DFT results

## ordered In₀.₂Ga₀.₄Al₀.₄As (I4̄m2, #119)
GFN1-xTB (tight binding) results
atomic volume: 23.4 Å³ per atom

## TaSbO₅ (I4mm, #107)
DFT (PBE) results
density ρ: 4.825 g cm⁻³
⟨dNN⟩: 1.908 Å
unit cell dimension a: 5.323 Å
lattice parameter c: 9.296 Å
average of the 5 shortest interatomic distances from the Sb site: 1.925 Å

## Hf₃ZrTi₂N₆ (C2/m, #12)
optB88-vdW results
calculated bandgap energy: 0.00 eV

## InGaAlP₃ (Imm2, #44)
DFT (PBEsol) results
K0: 79 GPa

## Pb2FeTaO6 (P4/mmm)
PBE+U results
remark: not the ground state
maximum local spin moment: 4.180 μB
measured: Pb2FeTaO6 (alloy, R3m): ordered moment 3.08 μB (for Fe, 10 K, neutron powder diffraction)

## Al₂CH₂ (I4̄m2, #119)
PET-OMat-S (machine-learned potential) results
ΔHf: 0.12 eV atom⁻¹

## fluorite-type platinum dialuminide (Fm3̄m, #225)
DFT (PBE) results
frequency of the lowest Γ-point optical mode (negative values denote imaginary frequencies): 229.3 cm-1

## 1T-HfSe2 (P-3m1)
r2SCAN+rVV10 results
atomic volume: 25.2 Å³ per atom

## tungsten disulfide, free-standing 2D crystal, +3% equibiaxial in-plane strain
PET-OMAD-S (machine-learned potential) results
frequency of the lowest Γ-point optical mode (negative values denote imaginary frequencies): 261.5 cm-1

## Bi₃TiAl₂O₉ (P4/mmm, #123), under 4 GPa pressure
DFT (PBEsol) results
electronic DOS in a window of about ±0.4 eV centered on the Fermi energy: 0.181 states/eV per atom

## PtPdSi2 (Pmn21)
DFT (PBE) results
atomic volume: 15.2 Å³ per atom

## BiSbSe₃ (R3m, #160)
PET-MAD-S 1.6+D3(BJ) (machine-learned potential) results
ΔHf: -0.37 eV atom⁻¹

## In4GaN2As3 (R3m)
DFT (PBEsol) results
atomic volume: 21.8 Å³ per atom

## Hf₂Zr₂CN₂ (R3m, #160)
rSCAN results
remark: doubtful: it includes the strain energy of another functional's geometry
ΔHf: -1.45 eV atom⁻¹

## Ba₂SbNbTe₆ (P3̄m1, #164), under 1 GPa pressure
DFT (PBEsol) results
unit cell dimension a: 7.497 Å
lattice parameter c: 6.637 Å
density ρ: 6.450 g cm⁻³
⟨dNN⟩: 3.013 Å
shortest Te–neighbor distance in the first coordination shell: 2.813 Å
distance from Te to its farthest first-shell neighbor: 2.924 Å

## K₂WF₄Cl₂ (P4/mmm, #123)
MACE-MPA-0 (machine-learned potential) results
c11: 81.53 GPa
c12: 9.23 GPa
c13: 11.22 GPa
c33: 58.58 GPa
c44: 3.27 GPa